Calculated properties

BaMg2S3 (space group P-3m1) by mBJ => computed electronic band gap 2.68 eV
CsCl-type CsI, at 0.5 GPa by WC (remark: doubtful: the result may owe much to the strain of another method's geometry) => computed electronic band gap 3.75 eV [experimental value: CsI (Pm-3m) at ambient pressure: band gap 6.2 eV]